formula; space group; case; method; result; experiment
Sc₂Rh₅CuB₂; P4/mbm; Ni substitutional on Cu (NiCu), sublattice concentration 1/4; PET-OMat-S (machine-learned potential); ΔE_sub 0.31 eV; -
YMnNiGe₂; I4̄m2; (100)-oriented surface, 6.0 Å thin film; SevenNet-0 (machine-learned potential); surface energy 1.23 J/m^2; -
Ca₂CdO₃; P3̄m1; -; DFT (LDA); calculated energy band gap 2.30 eV; -
Ga2PAs; P21/m; (010) surface, 5.9 Å film; HSE12; conduction band minimum below the vacuum level 4.58 eV; -
CuAg₃Hf₂P₄; Cm; -; PET-OMat-S (machine-learned potential); "Voigt–Reuss–Hill shear modulus 40.37 GPa; isotropic Young's modulus in the Voigt–Reuss–Hill (VRH) scheme 106.6 GPa; highest Γ-point phonon frequency of the simulation cell 342.8 1/cm; isotropic Poisson ratio (VRH) 0.321; longitudinal wave velocity of the polycrystalline aggregate 4.372 km/s; transverse sound velocity vt of the polycrystalline aggregate 2.246 km/s"; -
Y₄AgZn; P4/mmm; (110)-oriented surface, 7.5 Å thin film; WC; calculated energy band gap 0.00 eV; -
LaYCu₂Si₂; -; (112̄0)-oriented film, ~8 Å thick, indexed on the ordered crystal's axes, outermost Cu replaced by Ag; DFT (PBEsol); "mean nearest-neighbour (NN) spacing 2.573 Å; thickness between the outermost atoms 6.475 Å; substituent–host NN distance in the slab 2.465 Å"; -
ordered InP₀.₅Sb₀.₅; Ima2; (100)-oriented surface, 10.9 Å thin film; DFT (r2SCAN); surface energy 0.49 J/m^2; -
MgLaCoAl₂; P4/mmm; Cu substitutional on Co (CuCo), sublattice concentration 1/8; BEEF-vdW; DOS within ~0.4 eV of EF 0.470 states/eV per atom; -
CaPb₂Te₃; Immm; (010)-oriented surface, 16.0 Å thin film; SevenNet-0 (machine-learned potential); surface energy 0.18 J/m^2; -
CaTiP₂O₈; C2/m; neutral missing P atom (VP), calculated in a cell of 36 atoms; MGGAC; "total magnetic moment per cell 1.005 μ_B; maximum local spin moment 0.358 μ_B"; -
Ge₈S₃Se₃Te₂; Cm; -; HISS; calculated minimum vertical band gap 1.693 eV; -
Mo₅Ru₈Co; Cm; W substitutional on Mo (WMo) (next to 8 Mo and 4 Ru), sublattice concentration 1/15; hybrid DFT (HSE06); DOS within ~0.4 eV of EF 0.739 states/eV per atom; -
Ag3PSe4; Pmn21; Cr substituting for P, 1 in 4; DFT (PBEsol); "total magnetic moment per cell 1 μ_B; maximum local spin moment 1.360 μ_B"; -
Ca2CoTeO6; P21/c; -; rMS-RPBEl; maximum local spin moment 2.667 μ_B; ordered moment = 2.37 μB (for Co, 2.2 K, neutron powder diffraction)
ordered Mg₀.₇₅Zn₀.₂₅Se; I4̄2m; -; PET-OMat-S (machine-learned potential); bulk elastic modulus 47 GPa; -